Lattice constant a: calculated and measured

4Hb-TaS2 (P63/mmc)
- calculated, r²SCAN+D3(BJ): 3.342 Å
- calculated, PBE+D3(BJ): 3.316 Å
- calculated, r²SCAN+rVV10: 3.344 Å
- calculated, rVV10: 3.384 Å
- experiment: 3.332 Å (4Hb)

3R-CaSi2
- calculated, r²SCAN: 3.837 Å
- calculated, GGA-PBEsol: 3.81 Å
- experiment: 3.825 Å (3-layer polytype, powder X-ray diffraction)

YBr3 (R-3)
- calculated, r²SCAN+D3(BJ): 7.087 Å
- calculated, HSE06+D3: 7.14 Å
- experiment: 7.072 Å (BiI3 type)

CuCr2Se4 (Fd-3m)
- calculated, GGA-PBE: 10.41 Å
- calculated, LDA: 10.09 Å
- calculated, GGA-PBEsol: 10.22 Å
- experiment: 10.36 Å (spinel)
- experiment: 10.357 Å (spinel, normal spinel)
- experiment: 10.365 Å (spinel)

CeGa2 (P6/mmm)
- calculated, GGA-PBEsol: 4.222 Å
- experiment: 4.3 Å (AlB2 type)
- experiment: 4.32 Å (AlB2 type)
- experiment: 4.31 Å (C32)

K3VO8 (I-42m)
- calculated, r²SCAN: 6.703 Å
- experiment: 6.694 Å (powder X-ray diffraction)
- experiment: 6.686 Å (powder diffraction)

Heusler Ni2FeSi (Fm-3m)
- calculated, GGA-PBE: 5.651 Å
- calculated, GGA-PBEsol: 5.576 Å
- experiment: 5.563 Å (X-ray diffraction)

Y4Ir7Ge6 (Im-3m)
- calculated, r²SCAN: 8.36 Å
- experiment: 8.324 Å (U4Re7Si6 type)

CsCl-type RhIn (Pm-3m)
- calculated, GGA-PBE: 3.238 Å
- calculated, r²SCAN: 3.204 Å
- calculated, GGA-PBEsol: 3.19 Å
- experiment: 3.2 Å (CsCl type (B2))
- experiment: 3.196 Å

Tb3Ni13B2 (P6/mmm)
- calculated, GGA-PBE: 4.942 Å
- experiment: 4.939 Å (298 K)
- experiment: 4.954 Å (298 K)

EuGaGe (P63/mmc)
- calculated, GGA-PBEsol: 4.211 Å
- experiment: 4.265 Å (292 K, diffraction)

tetragonal TlInTe2
- calculated, GGA-PBE: 8.711 Å
- calculated, GGA-PBEsol: 8.404 Å
- calculated, LDA: 8.287 Å
- calculated, HSE: 8.643 Å
- calculated, r²SCAN: 8.658 Å
- experiment: 8.494 Å
- experiment: 8.478 Å (diffraction)
- experiment: 8.48 Å (tetragonal TlSe-type (B37), powder, X-ray diffraction)